Calculated properties

zinc-blende SiGe (space group F-43m), at 2 GPa | GFN1-xTB (tight binding) (remark: without LO-TO splitting) | ω$_{max}$(Γ): 348 cm-1; vs experiment: Si0.5Ge0.5 (diamond-type random alloy, Fd-3m): highest zone-centre phonon = 490 cm⁻¹ (film, 300 K, Raman scattering)
Al$_6$AuCuHf$_4$ (space group C2/m), biaxially strained by -0.5% in the (001) plane | PET-OMat-S (machine-learned potential) | average volume per atom: 16.9 Å3/atom
CuAu-ordered AsGa$_2$P (space group P$\bar{4}$m2), biaxially strained by -4.5% in the (001) plane | GW (G0W0@LDA) | calculated bandgap: 1.23 eV; vs experiment: unstrained GaP0.5As0.5 (alloy, F-43m): band gap = 2.05 eV
K2TaNbO6 (space group R3m), at 6 GPa | GGA-PBEsol | theoretical density: 6.043 g cm⁻³ | mean nearest-neighbour distance: 2.130 Å | average distance from the K site to its 6 nearest neighbors: 2.788 Å
FeLa$_2$O$_6$Ti (space group P4/mmm) | DFT-LDA | average volume per atom: 11.1 Å3/atom
MoSe$_8$TaW$_2$ (space group Pmm2), biaxially strained by +2% in the (010) plane | PBE+D3(BJ) | strain energy per atom: 10.71 meV per atom | average of the two in-plane principal stresses (tension taken as positive): 4.166 GPa
SrMn3V4O12 (space group C2/m) | r²SCAN | largest local spin magnetic moment μ$_{spin}$: 4.370 Bohr magnetons
ZrHfS4 (space group P-6m2), on the lattice of ZrMoS4 | DFT-LDA (remark: doubtful) | density of states within about 0.2 eV of the Fermi energy: 0.153 states/eV per atom